With AM05, we obtain for a (10-10)-oriented surface of trigonal NbZr<sub>2</sub>C<sub>2</sub>N (space group P-3m1) (11.2 Å film) a DOS within ~0.2 eV of E<sub>F</sub> of 0.367 states/eV per atom.
Calculations on a (110)-oriented surface of tetragonal ordered Ga<sub>0.5</sub>Al<sub>0.5</sub>N (space group P4/mmm) (8.3 Å film) with SevenNet-0+D3(BJ) (machine-learned potential) yield a specific surface energy of 1.3 J/m².
With GGA-PBE, we obtain for a (001)-oriented surface of orthorhombic Sn<sub>4</sub>Pt (space group Ccce) (9.8 Å film) a mean NN distance of 2.716 Å, a film thickness (nucleus to nucleus) of 8.567 Å and a minimum interatomic distance of 2.667 Å.
Calculations on Ta3VNb2N6 (space group P31m) with GGA-PBEsol yield a volume of 11 A^3/atom.
With GGA-PBEsol, we obtain for a Zn<sub>Ga</sub><sup>0</sup> center in cubic ordered Cd<sub>0.5</sub>Zn<sub>0.5</sub>Ga<sub>2</sub>O<sub>4</sub> (space group F-43m) (28-atom cell, from the pure elements) a formation enthalpy of 2.9 eV.
Calculations on a freestanding sheet of monoclinic As<sub>2</sub>O<sub>3</sub> (space group P2<sub>1</sub>/c) (2 layers) with PBE+D3(BJ) yield an electron affinity of 2.5 eV.
With SevenNet-0 (machine-learned potential), we obtain for Zr3Ti3NiAl2 (space group Amm2) a compression modulus of 98 GPa.
Calculations on a (100)-oriented surface of monoclinic NbTa<sub>2</sub>Ti<sub>3</sub>C<sub>6</sub> (space group C2/m) (9.3 Å film) with GGA-PBEsol yield a DOS within ~0.2 eV of E<sub>F</sub> of 0.433 states/eV per atom.
With r²SCAN, we obtain for monoclinic MnCdTe<sub>2</sub> (space group Cm) a highest spin moment of any atom of 4.311 μB.
With GGA-PBE, we obtain for monoclinic AgAuNiPd (space group Cm) a formation energy of 0.1 eV atom⁻¹.
With optB86b-vdW, we obtain for GeSnSi2O8 (space group P2/m) a harmonic mean of the directional hole effective masses of 1.334 m₀.
With GGA-PBEsol, we obtain for a Va<sub>As</sub><sup>0</sup> center in cubic ordered In<sub>0.75</sub>Ga<sub>0.25</sub>As (space group P-43m) (32-atom cell, from the pure elements) (remark: doubtful: it includes the strain energy of another functional's geometry) a formation enthalpy of 2.5 eV.
With GGA-PBEsol, we obtain for tetragonal ordered Hf<sub>0.5</sub>Ti<sub>0.5</sub>O<sub>2</sub> (space group I-4m2) a formation energy of -3.3 eV atom⁻¹. As measured, HfTiO4 (orthorhombic alpha-PbO2 type, disordered, Pbcn) has a formation enthalpy of -2034 kJ/mol, or -3.513 eV/atom (powder, 298 K, oxide-melt solution calorimetry with tabulated oxide enthalpies).
With GGA-PBEsol, we obtain for monoclinic MoTiSi<sub>4</sub> (space group P2/c) a DOS within ~0.4 eV of E<sub>F</sub> of 0.401 states/eV per atom.
Calculations on a Cr<sub>Mo</sub> center in trigonal ordered W<sub>0.5</sub>Mo<sub>0.5</sub>S<sub>1.5</sub>Se<sub>0.5</sub> (space group P3m1) (1 in 4) with PBE+D3(BJ) (remark: doubtful) yield a substitution energy E<sub>sub</sub> of 0.8 eV.
Calculations on a sheet of MgGe5O6 with HSE (remark: doubtful) yield a VBM depth below vacuum of 6.0 eV.
Calculations on monoclinic ordered Sn<sub>0.375</sub>Si<sub>0.625</sub> (space group Cm) with r²SCAN yield an average distance from Si to its 4 nearest neighbors of 2.493 Å.
With GGA-PBE, we obtain for a Va<sub>P</sub><sup>0</sup> center (site 4 of 4) in monoclinic Al<sub>6</sub>P<sub>4</sub>AsSb (space group Cm) (36-atom cell) (remark: doubtful) a M<sub>tot</sub> per cell of 0.333 μB and a highest spin moment of any atom of 0.109 μB.
Calculations on a freestanding sheet of trigonal GeSSe (space group P3m1) (4 layers) with PBE+D3(BJ) (remark: doubtful) yield a work function Φ of 6.0 eV.
With rev-vdW-DF2, we obtain for a freestanding sheet of rhombohedral GeSb<sub>2</sub>S<sub>2</sub>Te<sub>2</sub> (space group R3m) (1 layer) a calculated min. direct gap of 0.666 eV.
With GLLB-SC, we obtain for the (11-20) surface of CdZnSeTe (space group R3m) (4.3 Å film) a calculated min. direct gap of 3.548 eV.
Calculations on a Zr<sub>Y</sub> center in cubic YSb (space group F-43m) (1 in 16) with GGA-PBEsol yield a substitution energy E<sub>sub</sub> of 1.6 eV.
Calculations on a sheet of orthorhombic GeS (space group Pnma) (2 layers) with rVV10 yield a cleavage energy E<sub>cl</sub> of 0.5 J/m².
Calculations on In5PAs4 (space group R3m) with GGA-PBEsol (remark: without LO-TO splitting) yield an ω<sub>max</sub>(Γ) of 308 cm⁻¹.